Calculated properties

With HSE06 hybrid DFT, we obtain for antimony sulfide (Pnma, No. 62) a theoretical band-gap energy of 1.75 eV. When Sb2S3 (orthorhombic, Pnma) is measured, the band gap is 1.72 eV (298 K, direct).
With HSE06 hybrid DFT, we obtain for SbTeYZn (R3m, No. 160) a theoretical band-gap energy of 0.13 eV.
With HSE06 hybrid DFT, we obtain for CdK2Sb2Sr (Pmc2_1, No. 26) a theoretical band-gap energy of 0.90 eV.
Calculations on As2CaGa2 (R-3m, No. 166) with HSE06 hybrid DFT yield a theoretical band-gap energy of 0.41 eV.
With DD-r2SCANH with spin-orbit coupling, we obtain for Sr7W4O19 (C2) a theoretical band-gap energy of 5.16 eV.
With HSE06 hybrid DFT, we obtain for HfO2Se2Zr (R3, No. 146) a theoretical band-gap energy of 3.10 eV.
Calculations on CaI4Pb (Pmma, No. 51) with optB86b-vdW yield a theoretical band-gap energy of 1.67 eV.
With HSE06 hybrid DFT, we obtain for Br5In4Rb (P4/mmm, No. 123) a theoretical band-gap energy of 1.88 eV.
Calculations on Cl2K3RbS3 (Pmn2_1, No. 31) with DD-r2SCANH with spin-orbit coupling yield a theoretical band-gap energy of 3.93 eV.
With HSE06 hybrid DFT, we obtain for BCl3F4Sn2 (P31m, No. 157) a theoretical band-gap energy of 3.53 eV.
With r2SCAN+D4, we obtain for SbSBr (Pnma) a theoretical band-gap energy of 2.01 eV. When SbSBr (Pnma) is measured, the band gap is 2.22 eV (SbSI type).
With an optimally tuned hybrid with spin-orbit coupling, we obtain for K3Au3P2 (R-3m) a theoretical band-gap energy of 1.51 eV.
Calculations on Ga6O9PtSi2 (Fm-3m, No. 225) with r2SCAN meta-GGA yield a theoretical band-gap energy of 2.56 eV.
With HSE06 hybrid DFT, we obtain for caesium sulfate (P-3m1, No. 164) a theoretical band-gap energy of 6.67 eV.
With HSE06 hybrid DFT, we obtain for ZnSe2O4 (P21/c) a theoretical band-gap energy of 2.02 eV.
With r2SCAN meta-GGA, we obtain for AgBaCuLi2Se3 (Cmcm, No. 63) a theoretical band-gap energy of 2.39 eV.
With HSE06 hybrid DFT, we obtain for GaH2I2N (P2_12_12_1, No. 19) a theoretical band-gap energy of 4.24 eV.
With HSE06 hybrid DFT, we obtain for H5IrSr2 (I4mm, No. 107) a theoretical band-gap energy of 1.21 eV.
Calculations on F6HfZn (R-3, No. 148) with DD-r2SCANH with spin-orbit coupling yield a theoretical band-gap energy of 12.31 eV.
With evGW0, we obtain for sodium tantalate (R-3, No. 148) a theoretical band-gap energy of 7.55 eV. Experimentally, NaTaO3 (phase not stated) has a band gap of 4.0 eV (powder, NiO-loaded photocatalyst).
With r2SCAN+rVV10, we obtain for calcium hydroxychloride (P6_3mc, No. 186) a theoretical band-gap energy of 6.11 eV.
Calculations on AcH3Li (Pm-3m, No. 221) with BEEF-vdW yield a theoretical band-gap energy of 0.00 eV.
Calculations on sodium bismuth sulfide (I4_1/amd, No. 141) with HSE06 hybrid DFT yield a theoretical band-gap energy of 1.21 eV. Experimentally, NaBiS2 (alloy, Fm-3m) has a band gap of 1.4 eV (nanostructure, optical absorption).
With HSE06 hybrid DFT, we obtain for Hf2SiO6 (Imm2) a theoretical band-gap energy of 5.22 eV.
Calculations on KGeSiH (P3m1) (start: HSE06) with GW (G0W0 from HSE06) yield a theoretical band-gap energy of 2.12 eV.
Calculations on LiGeI3 (Cm) with HSE06 hybrid DFT yield a theoretical band-gap energy of 2.41 eV.
Calculations on titanium oxysulfate (Pnma, No. 62) with HSE06 hybrid DFT yield a theoretical band-gap energy of 3.71 eV.
With HSE06 hybrid DFT, we obtain for Cl2Cs4O (C2/m, No. 12) a theoretical band-gap energy of 2.89 eV.
With r2SCAN meta-GGA, we obtain for sodium antimony disulfide (R-3m, No. 166) a theoretical band-gap energy of 1.23 eV. Experimentally, NaSbS2 (C2/c) has an optical gap of 1.73 eV (at room temperature, by diffuse reflectance, on a powder).
With DD-r2SCANH with spin-orbit coupling, we obtain for BBr2O3RbZn2 (R32, No. 155) a theoretical band-gap energy of 7.28 eV. When it is measured, the optical gap is 5.79 eV (UV absorption edge).
Calculations on Br2PdPtSe (Cm, No. 8) (start: r²SCAN) with GW (G0W0 from r2SCAN) yield a theoretical band-gap energy of 1.40 eV.
With r2SCAN meta-GGA, we obtain for F2Mg2O4Te (C2/m, No. 12) a theoretical band-gap energy of 2.50 eV.